Computed values

Crystal	Symmetry	Case	experiment	Theory	Remark	net magnetic moment μ [μB per atom]
Cs4CrTe4	I-42m	(110) surface, 5.3 Å film	-	DFT (r2SCAN)	-	0.2
Ta5Nb2Co6	R-3m	(10-11) surface, 4.2 Å film	-	HSE03	-	0.5
CaFeNiAs₂	No. 119	-	CaFeNiAs2 (alloy, I4/mmm): saturation moment per atom = 0.04 μB (1.8 K, SQUID magnetization isotherm)	DFT-PBEsol	not the ground state	0.3
MnScBiFeO₆	No. 146	-	-	DFT-PBEsol	-	0.7
Fe₅Co₆Si (001) surface	No. 71	film thickness 5.9 Å	-	DFT-PBEsol	-	1.8
RhCo₂Pt	-	(100)-oriented film, with a thickness of about 7 Å	-	DFT-PBEsol	-	1.2
PtNi₅ (110) surface	No. 123	film thickness 7.3 Å	-	hybrid DFT (HSE06)	doubtful: the run may have ended in a false, metastable or unconverged electronic or spin state	0.9
URhIn	No. 189	-	-	PBEsol+SOC	-	0.5
Cs₂LiCrBr₆ (101̄0) surface	No. 164	film thickness 19.3 Å	-	mBEEF	-	0.3
CuPtF₆ (101̄0) surface	No. 148	film thickness 7.2 Å	-	DFT (r2SCAN)	-	0.2
Sc₄Ir₂Si	-	(0001)-oriented film, ≈15-Å-thick layer with the outermost Sc substituted by Ti, indices in the ordered crystal's lattice basis	-	DFT (r2SCAN)	-	0.1
BaRhTeO₆	No. 149	-	-	DFT (r2SCAN)	-	0.1
MgNi₃	No. 194	-	-	v2-sregTM	-	0.3
VSi2O6	C2/c	(001) surface, 10.0 Å film	-	HSE12s	-	0.1
Ba₂SrFeO₆ (100) surface	No. 87	film thickness 11.8 Å	-	DFT-PBEsol	-	0.4
Cu2Ni5	C2/m	-	-	BEEF-vdW	-	0.3
RuIr₂Co₂	-	(0001)-oriented film, ≈10-Å-thick layer with the outermost Ir substituted by Cu, indices in the ordered crystal's lattice basis	-	optB86b-vdW	-	0.4
BaIrPtS₅O	No. 1	-	-	DFT (LDA)	-	0.0
OsO₂Cl₂	No. 139	-	-	r²SCAN+D3(BJ)-ATM	-	0.2
potassium hexabromoiridate (K₂IrBr₆)	No. 12	-	-	DFT (LDA)	-	0.0
MnNi₂Al₃	No. 123	-	-	PBEsol+SOC	-	0.3
NpNi₂Ge₂	No. 139	-	-	PBEsol+SOC	not the ground state; doubtful	0.0
Mn₂AlSi (100) surface	No. 139	film thickness 7.5 Å	-	DFT (r2SCAN)	-	1.5
NaCl-type gadolinium monobismuthide	-	-	-	WC	-	3.5